Calculated properties

formula  space group  case  functional  average volume per atom [Å^3/atom]  experimental value
orthorhombic InTe  No. 71  -  DFT-PBEsol  29.0  InTe (Fm-3m): volume = 29.22 Å³/atom (diffraction)
rhombohedral Ag6SiMoO8  No. 146  (10-10) plane strained biaxially by +1.5%  DFT-PBE  15.9  -
GaAl2P3  Imm2  -  PET-OMat-S+D3(BJ) (machine-learned potential)  20.2  -
orthorhombic PbSi3C2Ge2  No. 35  -  GFN1-xTB (tight binding)  17.3  -
6H-SiC  P63mc  -  PET-OMat-S+D3(BJ) (machine-learned potential)  10.3  volume = 10.36 Å³/atom (6-layer polytype, diffraction)
orthorhombic GaSb  No. 59  -  PET-OMat-S (machine-learned potential)  24.1  -
orthorhombic CoPdB  No. 46  -  MACE-MPA-0 (machine-learned potential)  10.3  -
trigonal HfZr2O6  No. 164  under 2 GPa pressure  DFT-PBE  11.0  -
EuPt2CP  Cmcm  -  PBE+U  17.0  -
monoclinic ScGaAl2O6  No. 8  -  MACE-MPA-0 (machine-learned potential)  10.9  -
tetragonal ordered W0.5Mo0.5O3  No. 123  under 10 GPa pressure  PET-OMat-S (machine-learned potential)  13.5  -
monoclinic HfZr2SiO8  No. 6  -  DFT-r2SCAN  11.5  -